Simulation summary

At the MS-B86bl level, MnNbPt₂ (P4/mmm, #123) shows a volume of 14.9 Å³ per atom.

According to Stillinger-Weber (force field), Cd2HgTe3 (Cmc21) has a volume of 33.9 Å³ per atom.

According to AM05, Li₂LaAlTe₄ (P2/m, #10) has a volume of 27.5 Å³ per atom.

According to GGA-PBEsol, W₂MoAl (Ama2, #40) has a volume of 15.1 Å³ per atom.

According to r2SCAN+D3(BJ), YHOSe (P21/m) has a volume of 16.5 Å³ per atom.

At the r2SCAN meta-GGA level, TiSe₂ (I4₁/amd, #141) shows a volume of 23.0 Å³ per atom. In the lab, TiSe2 (P-3m1) shows a volume of 21.80 Å³/atom (diffraction).

According to GGA-PBEsol, Li₂GeSe₃ (Imm2, #44) (+1% biaxial strain in the (001) plane) has a volume of 23.3 Å³ per atom.

At the PET-OMat-S (machine-learned potential) level, MgSn₄Se₅ (R-3m, #166) (-1% biaxial strain in the (0001) plane) shows a volume of 26.3 Å³ per atom.

At the HSE06 hybrid DFT level, B₅AlN₄As₂ (P3m1, #156) shows a volume of 9.1 Å³ per atom.

At the GGA-PBEsol level, Ti₄S₇Te (R3m, #160) shows a volume of 19.5 Å³ per atom.

At the GGA-PBEsol level, BaGeO3 (R-3) (+0.5% biaxial strain in the (11-20) plane) shows a volume of 14.1 Å³ per atom.

At the PET-OMat-S (machine-learned potential) level, SnGe₃O₈ (C2/m, #12) shows a volume of 10.4 Å³ per atom.

At the HSE06+D3(BJ) level, HfTiSe2Te2 (Pm) shows a volume of 24.1 Å³ per atom.

At the r2SCAN+rVV10 level, B3 BeSe shows a volume of 17.1 Å³ per atom.

According to PET-OMat-S (machine-learned potential), BaLa3Zn2 (P4mm) has a volume of 33.6 Å³ per atom.

At the r2SCAN+D3(BJ) level, ZnCdGa₄O₈ (C2/m, #12) shows a volume of 10.7 Å³ per atom.

According to r2SCAN meta-GGA, Cd₅SSe₄ (R3m, #160) has a volume of 28.1 Å³ per atom.

At the GGA-PBEsol level, scheelite-type BaWO4 (I41/a) shows a volume of 16.4 Å³ per atom.

According to r2SCAN+rVV10, AlPGeS (P3m1) has a volume of 22.0 Å³ per atom.

According to HSE06 hybrid DFT, Sn₂GeSi₅ (P3m1, #156) has a volume of 23.8 Å³ per atom.

At the HSE06 hybrid DFT level, Mg₂ScPd₂ (C2/m, #12) (+1.6% uniaxial strain along [001]) shows a volume of 17.7 Å³ per atom.

According to GGA-PBEsol, Na₂TlInI₄ (P2/m, #10) has a volume of 36.7 Å³ per atom.

According to optB88-vdW, V₅Ga (Cmmm, #65) has a volume of 13.5 Å³ per atom.

According to PET-OMat-S (machine-learned potential), Y₂TeSe (R3m, #160) (+1.5% uniaxial strain along [11-20]) has a volume of 26.8 Å³ per atom.